- ordered W0.5Mo0.5(100) surface (Cmmm, no. 65), film thickness 7.9 Å: PBE vacuum work function 4.04 eV
- ordered NiGe0.5Si0.5(010) surface (Pmc21, no. 26), film thickness 11.2 Å: PBE vacuum work function 4.39 eV
- Sn2GeSiO8 (Imm2): MACE-MPA-0 (machine-learned potential) atomic volume 10.7 Å^3/atom
- In2GaAl2N5 (R3m), neutral Al-on-In antisite (site 1 of 2), 30-atom cell, from the pure elements: PBE (remark: doubtful: it includes the strain energy of another functional's geometry) formation energy -3.58 eV
- ZrTaC2 (R-3m, no. 166), neutral hydrogen interstitial, 28 atoms/cell: SCAN density of states N(E) averaged over approximately E_F ± 0.4 eV 0.260 states/eV per atom
- geikielite (MgTiO3) (R-3, no. 148), titanium-site niobium, x_Nb = 25%: HSE06 calculated widest DOS gap near the Fermi level E_F 4.207 eV, calculated ε(lowest unoccupied) − ε(highest occupied) 0.386 eV, total spin moment m_s of the cell 1 μ_B, largest local magnetic moment (spin contribution) 0.488 μ_B; vs lab value: undoped MgTiO3 (R-3): band gap = 3.7 eV (298 K)
- GaAlNAs(11-20) surface (R3m, no. 160), film thickness 5.3 Å: PBEsol avg. NN distance r_NN 2.022 Å, slab thickness between the outermost nuclei 4.537 Å, smallest interatomic separation 1.834 Å
- Zr2CN (P4/mmm, no. 123): PBE density of states N(E) averaged over approximately E_F ± 0.4 eV 0.241 states/eV per atom
- alpha-PbO2-type GeO2(001) surface, film thickness 7.2 Å: HSE06@PBE calculated minimum direct band gap 3.822 eV; vs lab value: bulk GeO2 (rutile, P42/mnm): band gap = 4.6 eV (single crystal, spectroscopic ellipsometry)
- CdZnSeTe (P3m1, no. 156): PBEsol formation enthalpy -0.42 eV per atom
- MgZrRuIn (P4mm), (110) surface, 6.9 Å film: PBEsol surface energy 1.50 J/m²
- Cu2O (Pn-3m), (111) surface, 7.4 Å film: HSE06 calculated minimum direct band gap 1.914 eV; vs lab value: bulk Cu2O (Pn-3m): band gap = 2.17 eV (300 K, direct)
- SbI3 (P-31m, no. 162), neutral lithium interstitial, 24-atom simulation cell, I-rich chemical potentials: r2SCAN+D3(BJ) (remark: doubtful: it includes the strain energy of another functional's geometry) formation energy -1.03 eV
- ordered In0.5Ga0.5P(11-20) surface (P3m1, no. 156), film thickness 8.1 Å: PBE surface energy 0.50 J/m²
- NaBiS2(11-20) surface (R-3m, no. 166), film thickness 8.0 Å: HSE06@PBE calculated energy gap 2.50 eV; vs lab value: NaBiS2 (alloy, Fm-3m): band gap = 1.4 eV (nanostructure, optical absorption)
- La2TaNbO8 (C2): HSE06 calculated energy gap 5.34 eV